Calculated properties

Task: estimate the LDA result for zinc(II) selenide (ZnSe) (space group No. 136).
Answer: volume 23.0 Å³ per atom
In experiments on ZnSe (F-43m), the volume is 22.55 Å³/atom (diffraction).

Task: estimate the GW (G0W0 from HSE06) result for AgAlSe2 (space group P3m1) (+0.75% uniaxial strain along [1-100]).
Answer: calculated smallest direct gap 2.338 eV
Measurements on unstrained AgAlSe2 (I-42d) find a band gap of 2.7 eV (powder, diffuse reflectance).

Task: estimate the HSE06 result for Rb₂TlI₃ (space group No. 71) (biaxially strained by -0.75% in the (001) plane).
Answer: calculated band gap 4.18 eV

Q: What does r2SCAN give for Sr3Sc2O6 (space group I4/mmm) (+2.4% biaxial strain in the (001) plane)?
A: The lattice constant a is 4.154 Å, the lattice constant c is 19.77 Å, the density is 4.370 g/cm³, the mean distance to the nearest neighbour is 2.145 Å, the shortest distance from Sr to its first shell of neighbours is 2.395 Å and the longest distance from Sr to its first shell of neighbours is 2.654 Å.

Q: What does LDA give for hexagonal tantalum disilicide?
A: The calculated band gap is 0.00 eV.
Experiment gives it a band gap of 0 eV (a metal, no gap).

Task: estimate the HSEsol result for Pd₂Fe₇ (space group No. 162).
Answer: calculated band gap 0.00 eV

Task: estimate the PBEsol+D3(BJ) result for Rb₄ClBr₃ (space group No. 221) (uniaxially strained by +2.4% along [110]) (remark: without LO-TO splitting).
Answer: highest zone-center phonon 114 cm⁻¹

Q: What does PBEsol give for nickel disilicide (NiSi₂) (space group No. 225) (biaxially strained by -1.5% in the (110) plane)?
A: The density of states within about 0.2 eV of the Fermi level is 0.298 states/eV per atom, the mean Fermi velocity is 6.320 10⁵ m/s, the Drude plasma energy (mean over directions) is 5.505 eV, the resistivity times mean free path, ρλ (mean over directions) is 12.85 10⁻¹⁶ Ω m², the energy relative to the unstrained cell is 4.742 meV/atom and the mean in-plane stress, positive in tension is -3.962 GPa.
Measurements on unstrained NiSi2 (Fm-3m) find a plasma energy of 4.6 eV (Drude fit to optical constants).

Task: estimate the PBEsol result for lithium niobate-type zinc metagermanate (+1.8% shear deformation between [1-100] and [11-20]).
Answer: calculated band gap 1.64 eV

Task: estimate the r2SCAN result for AlB2-type hafnium diboride (uniaxially strained by +1% along [1-100]).
Answer: lattice constant a 3.159 Å, lattice constant c 3.472 Å, density 11.13 g/cm³, mean distance to the nearest neighbour 2.046 Å, shortest distance from Hf to its first shell of neighbours 2.511 Å and longest distance from Hf to its first shell of neighbours 2.521 Å
Measurements on unstrained HfB2 (P6/mmm) find a = 3.133, c = 3.463 Å (polycrystal, 91.4% dense, X-ray diffraction). Measurements on unstrained HfB2 (hexagonal, P6/mmm) find a density of 11.2 g/cm³ (theoretical density).

Task: estimate the HISS result for Cu3Au-type VPt₃ (+3% [001] uniaxial strain, lateral dimensions fixed).
Answer: calculated band gap 0.00 eV

Task: estimate the PBEsol result for LuSc₂InN (space group No. 123).
Answer: phonon-limited resistivity at 300 K 20.6 μΩ cm

Q: What does r2SCAN+rVV10 give for Nb₂VMn₃ (space group No. 123) (biaxially strained by +2% in the (110) plane)?
A: The density of states within about 0.2 eV of the Fermi level is 0.295 states/eV per atom, the energy relative to the unstrained cell is 12.57 meV/atom and the mean in-plane stress, positive in tension is 7.234 GPa.

Task: estimate the HSEsol result for Mg3Hg4S5Se2 (space group R3m).
Answer: volume 24.8 Å³ per atom

Q: What does r2SCAN+D3(BJ) give for Au2P2Se3S (space group Cm)?
A: The volume is 23.8 Å³ per atom.

Q: What does PBEsol give for SrCaO₂ (space group No. 141)?
A: The lowest optical phonon at the zone centre (negative if imaginary) is 141.2 cm⁻¹, the mean electronic relative permittivity is 3.877, the mean lattice thermal conductivity at 300 K is 6.363 W/(m K), the lattice thermal conductivity across the c axis at 300 K is 6.333 W/(m K), the lattice thermal conductivity along the c axis at 300 K is 6.421 W/(m K) and the mean lattice thermal conductivity at 300 K with a single isotope of each element is 6.378 W/(m K).